{"compound": "Zn2TeSe", "space_group": "Pmc2_1", "method": "Stillinger-Weber (force field)", "V/N [Å³/atom]": 25.6}
{"compound": "MoW2O9", "space_group": "Cmmm", "method": "SevenNet-l3i5 (machine-learned potential)", "V/N [Å³/atom]": 15.6}
{"compound": "InGa3P2As2", "space_group": "P1", "method": "GFN1-xTB (tight binding)", "V/N [Å³/atom]": 23.6}
{"compound": "SbAs", "space_group": "R3m", "method": "DFT (PBEsol)", "V/N [Å³/atom]": 24.8, "measured": "SbAs (R-3m): volume 25.35 Å³/atom (diffraction)"}
{"compound": "Cu6SnSi", "space_group": "Pmm2", "method": "AM05", "V/N [Å³/atom]": 12.6}
{"compound": "Al4P3N", "space_group": "P-43m", "method": "DFT (PBE)", "V/N [Å³/atom]": 17.8}
{"compound": "YLuNb2O8", "space_group": "P1", "method": "DFT (PBE)", "V/N [Å³/atom]": 12.0}
{"compound": "BaSnF6", "space_group": "R-3", "method": "DFT (PBE)", "V/N [Å³/atom]": 15.8}
{"compound": "BeZn", "space_group": "R-3m", "method": "MACE-MPA-0 (machine-learned potential)", "V/N [Å³/atom]": 10.8}
{"compound": "AlIn3Sb4", "space_group": "Pm-3m", "method": "PET-OMat-S (machine-learned potential)", "V/N [Å³/atom]": 27.8}
{"compound": "LiPSe2", "space_group": "Cc", "method": "r2SCAN meta-GGA", "V/N [Å³/atom]": 21.8}
{"compound": "rock-salt AgCl", "space_group": "Fm-3m", "method": "MACE-MPA-0+D3(BJ) (machine-learned potential)", "V/N [Å³/atom]": 21.1, "measured": "volume 21.33 Å³/atom (diffraction)"}
{"compound": "K2LiAs", "space_group": "Cmcm", "method": "r2SCAN meta-GGA", "V/N [Å³/atom]": 30.3}
{"compound": "Mg3ZnO4", "space_group": "Cmmm", "method": "SevenNet-l3i5 (machine-learned potential)", "V/N [Å³/atom]": 9.8}
{"compound": "W3Mo2Si10", "space_group": "Fmmm", "method": "DFT (PBE)", "V/N [Å³/atom]": 13.6}
{"compound": "ZrS3", "space_group": "P21/m", "method": "PBE+D3(BJ)", "V/N [Å³/atom]": 20.2}